Simulation summary

Within DFT-PBEsol, SiSn (space group P-3m1) is found to have a volume of 26.5 Å³ per atom.
trigonal CaZn2P2 (space group #164) (+1% biaxial strain in the (0001) plane) was studied in DFT-PBEsol, where its volume equals 18.8 Å³ per atom. Experimentally, unstrained CaZn2P2 (P-3m1) has a volume of 19.31 Å³/atom (diffraction).
Within Stillinger-Weber (force field), monoclinic Cd5HgSe6 (space group #8) (-2.4% uniaxial strain along [100]) is found to have a volume of 27.4 Å³ per atom.
Within DFT (r2SCAN), cubic CdGa2S4 (space group #227) (-1.2% uniaxial strain along [001]) is found to have a volume of 20.2 Å³ per atom. In experiments on unstrained CdGa2S4 (I-4), the volume is 22.37 Å³/atom (diffraction).
tetragonal Pb6SnSe7 (space group #139) (-2% uniaxial strain along [001]) was studied in MACE-MPA-0 (machine-learned potential), where its volume equals 29.4 Å³ per atom.
rhombohedral Ga2Se2Te (space group #166) was studied in r²SCAN+D3(BJ), where its volume equals 23.5 Å³ per atom. Experiment gives Ga2Se2Te (I41md) a volume of 28.26 Å³/atom (diffraction).
fluorite-type CoSi2 was studied in DFT (LDA), where its volume equals 12.2 Å³ per atom. Measurements on it find a volume of 12.87 Å³/atom (diffraction).
Within DFT (r2SCAN), tetragonal SrCu2Sb2 (space group #129) (+1% biaxial strain in the (001) plane) is found to have a volume of 22.7 Å³ per atom.
Within r²SCAN+rVV10, CuSn3O4 (space group P4mm) (at 3 GPa) is found to have a volume of 15.2 Å³ per atom.
cubic CoCuRh4O8 (space group #216) (-0.75% uniaxial strain along [001]) was studied in PET-OMat-S (machine-learned potential), where its volume equals 11.3 Å³ per atom.
Within DFT (LDA), InScO3 (space group R3c) is found to have a volume of 11.9 Å³ per atom.
Within DFT-PBEsol, trigonal PdCu5Sn6 (space group #164) is found to have a volume of 18.5 Å³ per atom.
rhombohedral ordered CoGe0.25Si0.75 (space group #146) was studied in DFT-PBE, where its volume equals 11.3 Å³ per atom.
trigonal MgCoO2 (space group #156) was studied in DFT-PBEsol (remark: not the ground state), where its volume equals 11.5 Å³ per atom.
Within DFT-PBE, tetragonal V5B2Si (space group #140) (-1% uniaxial strain along [110]) is found to have a volume of 11.2 Å³ per atom. When unstrained V5B2Si (I4/mcm) is measured, the volume is 11.38 Å³/atom (diffraction).
Within LAK, orthorhombic CaS3 (space group #25) (at 1 GPa) (remark: doubtful: the k-mesh, or the interpolation on it, may be too coarse) is found to have a volume of 21.7 Å³ per atom.
Within DFT-PBE, monoclinic ordered Zr0.5Ti0.5Si (space group #11) (-0.5% biaxial strain in the (010) plane) is found to have a volume of 16.3 Å³ per atom.
rock-salt TiN (space group Fm-3m) (+0.75% biaxial strain in the (001) plane) was studied in optB88-vdW, where its volume equals 9.7 Å³ per atom. As measured, unstrained TiN (Fm-3m) has a volume of 9.51 Å³/atom (diffraction).
orthorhombic PdAuAg2 (space group #25) (-3% biaxial strain in the (001) plane) was studied in PET-MAD-S 1.6 (machine-learned potential), where its volume equals 16.4 Å³ per atom.
rhombohedral ordered Mg0.75Zn0.25S (space group #166) (at 6 GPa) was studied in DFT-PBE, where its volume equals 16.7 Å³ per atom.
Within DFT-PBE, monoclinic Cd3In2SiO8 (space group #8) (-1% biaxial strain in the (100) plane) is found to have a volume of 13.6 Å³ per atom.
Within MACE-MPA-0+D3(BJ) (machine-learned potential), LuYAl2O6 (space group P-3m1) is found to have a volume of 11.5 Å³ per atom.
Within DFT (LDA), tetragonal CoNiGeSi (space group #99) (-1.5% biaxial strain in the (100) plane) is found to have a volume of 11.5 Å³ per atom.
orthorhombic ReMo3Se8 (space group #44) was studied in GFN1-xTB (tight binding) (remark: doubtful: it relaxed to a cell whose proportions differ from the given one's by over 8%), where its volume equals 19.8 Å³ per atom.
Within DFT-PBE, orthorhombic Pt3Zn3Sn2 (space group #25) (+2% biaxial strain in the (010) plane) is found to have a volume of 18.4 Å³ per atom.
Within MACE-MPA-0 (machine-learned potential), rhombohedral ordered MnZr0.5Ti0.5O3 (space group #146) (+2.4% biaxial strain in the (0001) plane) (remark: not the ground state) is found to have a volume of 12.5 Å³ per atom.
Within PET-MAD-S 1.6 (machine-learned potential), Al7P6As (space group R3m) is found to have a volume of 20.8 Å³ per atom.
CsCl-type MgAg (at 12 GPa) was studied in MACE-MPA-0 (machine-learned potential), where its volume equals 16.0 Å³ per atom. As measured, MgAg (Pm-3m) at ambient pressure has a volume of 18.16 Å³/atom (diffraction).
Within DFT-PBE, tetragonal MoFe2Al (space group #139) is found to have a volume of 12.7 Å³ per atom.
Zr3TiO8 (space group P-4m2) was studied in rigid-ion Morse (force field) (remark: doubtful), where its volume equals 10.8 Å³ per atom.
Within DFT-PBE, Sn4SiC3 (space group P3m1) is found to have a volume of 18.6 Å³ per atom.
Within DFT-PBE, orthorhombic AgNaSe (space group #62) is found to have a volume of 21.9 Å³ per atom.